First-principles data

We ran HSE06@PBE on BaCd2P2 in P-3m1 (+3% biaxial strain in the (11-20) plane, other dimensions held) and found that its calculated smallest direct gap is 1.081 eV. Experimentally, unstrained BaCd2P2 (P-3m1) has a band gap of 1.46 eV (powder, photoluminescence).
We ran HSE06 hybrid DFT on La3TiO4Cl5 in Pnma and found that its calculated smallest direct gap is 5.151 eV and its hole mass (harmonic mean over directions) is 0.935 m_e.
We ran HSE06+D3 on CB4Cl6O in R3m (at 4 GPa) and found that its calculated smallest direct gap is 5.237 eV.
We ran HSE06+D3(BJ) on C16H11ClO in P1 (+2.25% uniaxial strain along [010], other dimensions held) and found that its calculated smallest direct gap is 3.095 eV and its hole mass (harmonic mean over directions) is 2.898 m_e.
When Ca2TeSe in P4/mmm is calculated with GW (G0W0 from HSE06), the calculated smallest direct gap is 1.481 eV.
When MgZn3Hg2Te6 in C2 is calculated with revM11, the calculated smallest direct gap is 5.545 eV.
When HgN2 in C2/m (at 0.5 GPa) is calculated with TASK, the calculated smallest direct gap is 1.415 eV.
When Pb4ZnS5 in I4 (on the lattice of Pb4CdS5) is calculated with HSE06 hybrid DFT, the calculated smallest direct gap is 1.874 eV and the hole mass (harmonic mean over directions) is 0.445 m_e.
When SnSi7C8 in R3m (+2% biaxial strain in the (0001) plane) is calculated with r2SCAN meta-GGA, the calculated smallest direct gap is 2.874 eV.
When C34H54Se2 in P-1 is calculated with HSE06+D3, the calculated smallest direct gap is 3.470 eV and the hole mass (harmonic mean over directions) is 3.137 m_e.
When SnGeSSe3 in P3m1 is calculated with HSE12s, the calculated smallest direct gap is 1.094 eV.
We ran HSE12 on RbZn4P3 in R-3m (on the lattice of KZn4P3) and found that its calculated smallest direct gap is 1.498 eV.
When Ba2Cu2ZnO2S2 in I4/mmm is calculated with HSE06 hybrid DFT, the calculated smallest direct gap is 1.997 eV.
We ran evGW0@r2SCAN on MgCd2SSe2 in P3m1 and found that its calculated smallest direct gap is 1.907 eV.
When BeMgGe2P4 in I-4 (on the lattice of BeCdGe2P4) is calculated with HSE06 hybrid DFT, the calculated smallest direct gap is 2.052 eV.
When Sn3Zr2SSe9 in P3m1 is calculated with AK13, the calculated smallest direct gap is 1.378 eV.
We ran GW (G0W0 from HSE06) on InAl3P4 in Amm2 (on the lattice of GaAl3P4) and found that its calculated smallest direct gap is 2.355 eV.
We ran HSE06+D3 on C4H9AsO4S in Pc and found that its calculated smallest direct gap is 5.373 eV.
We ran r2SCAN meta-GGA on BaAs in P-6m2 and found that its calculated smallest direct gap is 1.085 eV.
We ran HSEsol on Ba2SrZr2TiO9 in P-3m1 (on the lattice of Ba2SrZr2PbO9) and found that its calculated smallest direct gap is 4.041 eV.
We ran GLLB-SC on Pb2ZnS2Se in Cmc21 and found that its calculated smallest direct gap is 2.597 eV.
We ran HSE12s on Cu3AsS3Se in Cm (remark: doubtful) and found that its calculated smallest direct gap is 0.818 eV.
We ran DD-r2SCANH on Tl2LiGaF6 in Fm-3m and found that its calculated smallest direct gap is 6.799 eV.
We ran r2SCANh on PdS2O5 in C2/c (+2.4% biaxial strain in the (010) plane, other dimensions held) and found that its calculated smallest direct gap is 2.058 eV.
We ran HSE06 hybrid DFT on BaSrSc4O8 in P1 and found that its calculated smallest direct gap is 5.327 eV.
We ran r2SCAN meta-GGA on La2TaNbO8 in P-1 (on the lattice of Lu2TaNbO8) and found that its calculated smallest direct gap is 4.176 eV.
We ran HSE06+D3(BJ) on AuI3 in P21/c and found that its calculated smallest direct gap is 1.086 eV.
We ran HSE06 hybrid DFT on a two-dimensional crystal of Ge2SeTe (+1.5% uniaxial strain along a shortest lattice vector) and found that its calculated smallest direct gap is 1.059 eV and its hole mass (harmonic mean over directions) is 0.117 m_e.
We ran TASK on LuScCu2O2Se2 in P4mm and found that its calculated smallest direct gap is 2.334 eV.
When GaAlO3 in Pnma is calculated with HSE06 hybrid DFT, the calculated smallest direct gap is 4.610 eV and the median energy of the optical transitions is 12.69 eV. Measurements on GaAlO3 (alloy, R-3c) find a band gap of 6.45 eV (film, XPS energy-loss onset).
When LiNbO3-type ZnTiO3 in R3c (+2.4% uniaxial strain along [0001]) is calculated with MS1, the calculated smallest direct gap is 3.410 eV. Experimentally, unstrained ZnTiO3 (R-3) has a band gap of 3.06 eV.
We ran HSE06 hybrid DFT on SrSnTeO6 in P312 and found that its calculated smallest direct gap is 4.794 eV.